Simulation summary

* Co4Ga3Ge (cobalt gallium germanide) in R3, rhombohedral: DFT-r2SCAN total magnetic moment per atom 0.40 μB per atom
* Cu3SiO4 in P4/n, tetragonal: r2SCAN+U+rVV10 turn angle per unit length of the magnetic spiral 178 ° per nm, spin-spiral period 20 Å, spin-spiral turn angle between the closest neighbors that turn, measured from collinear alignment 88 °
* Ho4InSe2 (holmium indium selenide) in Cmcm, orthorhombic, (130) surface: r2SCAN+rVV10 E_vac − E_F 3.37 eV
* BaSrSiO4 in P-3m1, trigonal: diffusion Monte Carlo on cohesion (with LDA's fixed nodes, against r2SCAN) DMC correction to the cohesive energy -0.06 eV atom⁻¹
* Ca8As5Br in I-4, tetragonal, (100) surface: DFT-r2SCAN (remark: perhaps lowered by a distortion) surface energy per unit area 0.86 J/m^2
* LiBF4 in P3121: DFT-HSE06 computed band gap E_g 10.85 eV
* delafossite CuGaO2 in R-3m, rhombohedral: r2SCAN+U+rVV10 total magnetic moment per atom 0.00 μB per atom
* Ti3SbN in Pm-3m, cubic: DFT-r2SCAN enthalpy of formation -0.98 eV atom⁻¹
* CaMo2O4 (calcium molybdenum oxide) in Fd-3m, cubic: DFT (HSE06) energy gap E_g of the HSE06 starting point for one-shot GW 2.92 eV
* MnNb3S6 (manganese niobium sulfide) in P6322, hexagonal: r2SCAN+rVV10 total magnetic moment per atom 0.43 μB per atom
* Nb2Cu2Be15 in R-3m: DFT-r2SCAN B_0 151 GPa
* SrGeTeO6 in P312, trigonal: DFT-r2SCAN V/N 13.5 Å3/atom [experimental value: volume = 13.34 Å³/atom (diffraction)]
* Ag2CdGeTe4 in I-4, tetragonal: r2SCAN+rVV10 B_0 46 GPa
* CsLu4F13 (cesium lutetium fluoride) in Cm, monoclinic: r2SCAN0 V/N 16.6 Å3/atom
* HfZrC (hafnium zirconium carbide) in C2/m, monoclinic, (101) surface: DFT-PBEsol E_vac − E_F 3.71 eV
* Ti4MoN4 in I4/m: DFT-r2SCAN B_0 274 GPa
* TiFeCoGe in F-43m: DFT-r2SCAN enthalpy of formation -0.38 eV atom⁻¹
* Tm2Ni3In5 in Cmc21: DFT-r2SCAN (remark: 4f moments left out) total magnetic moment per atom 0.00 μB per atom
* Ti4MoC4N in R-3m, rhombohedral: DFT-r2SCAN total magnetic moment per atom 0.00 μB per atom
* ThAl4C4 (thorium aluminum carbide) in I4/m, tetragonal, (110) surface: DFT-r2SCAN surface energy per unit area 1.76 J/m^2
* BaMg2S3 (barium magnesium sulfide) in Immm, orthorhombic: DFT-HSE06 computed band gap E_g 2.94 eV
* α-AlF3 in R-3c, (10-14) surface: DFT-r2SCAN surface energy per unit area 1.17 J/m^2
* W3Co3N in Fd-3m, double counting: fixed, kelvin: 600: r2SCAN+DMFT at 600 K with a fixed double counting, paramagnetic band gap of the paramagnetic state from DMFT 0.0 eV, DMFT mass enhancement 1.34
* Ba2ZnSe3 (barium zinc selenide) in Pnma, orthorhombic: r2SCAN+rVV10 computed minimum direct energy gap 2.12 eV